PBE run on AuSiAs (F-43m), on the lattice of NiSiAs finished: minimum optical phonon frequency ω_min at the Γ point (imaginary modes negative) = 235.7 cm^-1
MACE-MPA-0+D3(BJ) (machine-learned potential) run on YSc3GaN5 (R3m) finished: minimum optical phonon frequency ω_min at the Γ point (imaginary modes negative) = 89.81 cm^-1
PBE run on antimony(III) fluoride (Fm-3m) finished: minimum optical phonon frequency ω_min at the Γ point (imaginary modes negative) = -207.4 cm^-1
PET-OMat-S (machine-learned potential) run on tin monoselenide, two-dimensional crystal, +1% biaxial strain in its plane finished: minimum optical phonon frequency ω_min at the Γ point (imaginary modes negative) = 47.17 cm^-1
GFN1-xTB (tight binding) run on wurtzite InP (P63mc), -2% biaxial strain in the (0001) plane finished: minimum optical phonon frequency ω_min at the Γ point (imaginary modes negative) = 43.53 cm^-1
PBE run on Al2PAs (P-4m2) finished: minimum optical phonon frequency ω_min at the Γ point (imaginary modes negative) = 120.8 cm^-1
PET-OMAD-S (machine-learned potential) run on Na2Zn3Te4 (P-43m) finished: minimum optical phonon frequency ω_min at the Γ point (imaginary modes negative) = 52.12 cm^-1
PET-OMAD-S (machine-learned potential) run on Sc3Ga3WO12 (R3) finished: minimum optical phonon frequency ω_min at the Γ point (imaginary modes negative) = 79.92 cm^-1
MACE-MPA-0 (machine-learned potential) run on SnNiAu2 (F-43m) finished: minimum optical phonon frequency ω_min at the Γ point (imaginary modes negative) = 79.92 cm^-1
PET-OMat-S (machine-learned potential) run on TiHfCs4Cl12 (R-3m) finished: minimum optical phonon frequency ω_min at the Γ point (imaginary modes negative) = 19.83 cm^-1
LDA run on SiNiGe (P63/mmc) finished: minimum optical phonon frequency ω_min at the Γ point (imaginary modes negative) = -153.5 cm^-1
LDA run on w-boron nitride, at 2 GPa finished: minimum optical phonon frequency ω_min at the Γ point (imaginary modes negative) = 475.2 cm^-1, one-third of the trace of the high-frequency dielectric tensor = 4.569, mean long-wavelength refractive index = 2.138, double refraction (n_e − n_o) = 0.035 [experiment: BN (4-coordinated) at ambient pressure: refractive index = 2.117 (at 589 nm); BN (cubic, F-43m) at ambient pressure: electronic permittivity = 4.5 (300 K); BN (hexagonal layered (hBN), P63/mmc) at ambient pressure: size of the birefringence = 0.9 (single crystal, at 250 nm, optically negative, imaging spectroscopic ellipsometry)]